Within MACE-MPA-0 (machine-learned potential), LaCrO₃ in Imma, No. 74 is found to have a volume of 12 Å³/atom. In the lab, LaCrO3 (Pnma) shows a volume of 11.77 Å³/atom (diffraction).
Within r²SCAN, ZrFe4Al8 in I4/mmm (at 5 GPa) is found to have a volume of 14 Å³/atom.
Within r2SCAN+D4, α-CF₄ is found to have a volume of 13 Å³/atom. Experimentally, it has a volume of 13.28 Å³/atom (diffraction).
SiO₂ in P6₂22, No. 180 (uniaxial strain ε = +0.8% along [0001]) was studied in non-SCC DFTB (tight binding), where its volume equals 13 Å³/atom. Measurements on unstrained SiO2 (P6222) find a volume of 13.23 Å³/atom (diffraction).
LaPtGe in P63/mmc was studied in MACE-MPA-0 (machine-learned potential), where its volume equals 23 Å³/atom.
Within GFN1-xTB (tight binding), Ga2InPAs2 in P3m1 (+3% biaxial strain in the (0001) plane) is found to have a volume of 25 Å³/atom.
Within r²SCAN, Hf₂GeSiO₈ in I4̄, No. 82 (ε_biax = +1% in the (001) plane) is found to have a volume of 10 Å³/atom.
Within r2SCAN+SOC, BaNbS₃ in Pm3̄m, No. 221 (ε_biax = +0.5% in the (001) plane) is found to have a volume of 23 Å³/atom.
Within r²SCAN, IrCo₆Pt₅ in Cmmm, No. 65 is found to have a volume of 13 Å³/atom.
BaCaMg₄Bi₄ in Cmme, No. 67 was studied in SevenNet-l3i5 (machine-learned potential), where its volume equals 33 Å³/atom.
Within r²SCAN, ordered SrMg₀.₅Hg₁.₅ in Cm, No. 8 is found to have a volume of 29 Å³/atom.
Within SevenNet-0 (machine-learned potential), Si3C2 in I-4m2 (remark: doubtful: it relaxed to a cell whose proportions differ from the given one's by over 8%) is found to have a volume of 12 Å³/atom.
Pt4FeZn3 in I4/mmm was studied in GGA-PBEsol, where its volume equals 14 Å³/atom.
Sr₂TeSe₂ in I4/mmm, No. 139 (at p = 4 GPa) was studied in PET-MAD-S 1.6+D3(BJ) (machine-learned potential), where its volume equals 28 Å³/atom.
α-UH₂O₄ (ε_biax = +3% in the (100) plane) was studied in PBEsol+U+SOC, where its volume equals 11 Å³/atom. As measured, unstrained UH2O4 (Pbca) has a volume of 12.59 Å³/atom (diffraction).
Within GGA-PBEsol, V₂InO₆ in C2/m, No. 12 (ε_biax = +2.25% in the (001) plane) is found to have a volume of 12 Å³/atom.
Within HSE06+D3, Sc₂BiSbSe₆ in Cm, No. 8 is found to have a volume of 26 Å³/atom.
Within r²SCAN, LaRuSi2 in Cmcm is found to have a volume of 19 Å³/atom.
NbV7B8 in C2 was studied in r²SCAN, where its volume equals 9 Å³/atom.
Pb₅ZnS₃Te₃ in P3m1, No. 156 was studied in GGA-PBEsol, where its volume equals 28 Å³/atom.
ScCr₂AlO₆ in R3, No. 146 (uniaxial strain ε = -0.8% along [0001]) was studied in rigid-ion Morse (force field), where its volume equals 10 Å³/atom.
Within PET-MAD-S 1.6 (machine-learned potential), RaSb2O6 in P-31m is found to have a volume of 16 Å³/atom.
Within GGA-PBEsol, hexagonal MnNiSi (at p = 1.5 GPa) is found to have a volume of 11 Å³/atom.
C14H16Cu2N8S4 in P-1 was studied in HSE06+D3(BJ), where its volume equals 11 Å³/atom. Experimentally, C14H16Cu2N8S4 (P-1) has a volume of 11.05 Å³/atom (100 K, diffraction).